DFT results

SnNi$_{4}$SiO$_{8}$ (space group F$\bar{4}$3m), at 8 GPa
functional: DFT-r2SCAN
computed band gap: 1.96 eV

Nb$_{3}$Mo$_{2}$TiC$_{3}$ (space group R3)
functional: DFT-HSE06
computed band gap: 0.00 eV

In$_{2}$Ga$_{3}$P$_{3}$Bi$_{2}$ (space group R3m)
functional: DFT-HSE06
computed band gap: 0.00 eV

Zr6AuAg (space group Pm-3)
functional: DFT-HSE06
computed band gap: 0.00 eV

AlLiRb$_{2}$F$_{6}$ (space group P$\bar{3}$m1)
functional: DFT-HSE06
computed band gap: 9.13 eV

In$_{2}$Cu$_{2}$Co (space group P3m1), at 4 GPa
functional: MVS
computed band gap: 0.00 eV

BiMgO$_{3}$ (space group R$\bar{3}$), -2% biaxial strain in the (10-10) plane
functional: DFT (LDA)
computed band gap: 0.84 eV

Ni$_{4}$CaO$_{8}$ (space group R$\bar{3}$m)
functional: DFT-HSE06
computed band gap: 1.62 eV

NbTlO$_{4}$ (space group Pnc2)
functional: DFT-HSE06
computed band gap: 3.39 eV

BiZn$_{3}$I$_{3}$ (space group Pm)
functional: PBEsol+U
computed band gap: 0.33 eV

MgPb3S2Se2 (space group R3m)
functional: HSEsol
computed band gap: 0.58 eV

SnTlYI$_{6}$ (space group P312)
functional: DFT-HSE06
computed band gap: 3.45 eV

ZrSnTe4 (space group P2/m)
functional: rVV10
computed band gap: 0.00 eV

ordered Sc$_{0.5}$Ga$_{0.5}$N (space group R$\bar{3}$m), at 2.5 GPa
functional: DFT-HSE06
computed band gap: 2.61 eV

Ge2SiC (space group Pmm2)
functional: sX-LDA
computed band gap: 0.00 eV

LiNbO3-type ZnSnO3 (space group R3c), +2% biaxial strain in the (11-20) plane
functional: DFT-PBEsol
computed band gap: 1.03 eV
experimental value: unstrained ZnSnO3 (R3c): band gap = 3.4 eV

VF$_{2}$Cl$_{2}$ (space group P2/c), at 4.5 GPa
functional: DFT (LDA)
computed band gap: 0.00 eV

Ba$_{2}$TeBr$_{2}$ (space group R$\bar{3}$m)
functional: r2SCAN0
computed band gap: 4.40 eV

Zn$_{2}$SrF$_{6}$ (space group C2/m), +2.4% biaxial strain in the (001) plane
functional: vdW-DF-cx
computed band gap: 4.68 eV

ScCaKF$_{6}$ (space group P$\bar{6}$)
functional: DFT-HSE06
computed band gap: 8.51 eV

MgTa2O6 (space group P42/mnm), +3% biaxial strain in the (001) plane, other dimensions held
functional: RS-DDH
computed band gap: 4.72 eV
experimental value: unstrained MgTa2O6 (P42/mnm): band gap = 4.28 eV (absorption edge in optical transmission)

CdCa$_{2}$Te$_{3}$ (space group P$\bar{3}$m1)
functional: DFT-HSE06
computed band gap: 1.83 eV

LuNi4Ge (space group F-43m)
functional: DFT-r2SCAN
computed band gap: 0.00 eV

K2NiF4-type SnBa$_{2}$O$_{4}$
functional: DD-r2SCANH
computed band gap: 5.32 eV

Al$_{2}$Ga$_{3}$PAs$_{4}$ (space group R3m)
functional: DFT-PBEsol
computed band gap: 1.04 eV

Bi$_{3}$In$_{4}$Sb (space group I4mm)
functional: DFT-PBEsol
computed band gap: 0.00 eV

CdPt$_{3}$ (space group Pm$\bar{3}$m), -1.6% biaxial strain in the (001) plane
functional: r2SCAN+SOC
computed band gap: 0.00 eV

Heusler HfPd2Sn (space group Fm-3m), +1.6% biaxial strain in the (001) plane
functional: DFT-HSE06
computed band gap: 0.00 eV

ZnHgCa$_{2}$Se$_{4}$ (space group R3m)
functional: DFT-HSE06
computed band gap: 1.41 eV

InGa2AlSb4 (space group Amm2), -1% biaxial strain in the (100) plane
functional: B3LYP
computed band gap: 1.10 eV

RuO$_{2}$ (space group P4$_{2}$/mnm), +1.5% biaxial strain in the (110) plane
functional: MS1
computed band gap: 0.00 eV
experimental value: unstrained RuO2 (rutile, P42/mnm): band gap = 0 eV (metallic, no gap)

ordered Si$_{0.5}$Sn$_{0.5}$ (space group Fmmm), +1.6% biaxial strain in the (010) plane, other dimensions held
functional: PBEsol+D3(BJ)
computed band gap: 0.00 eV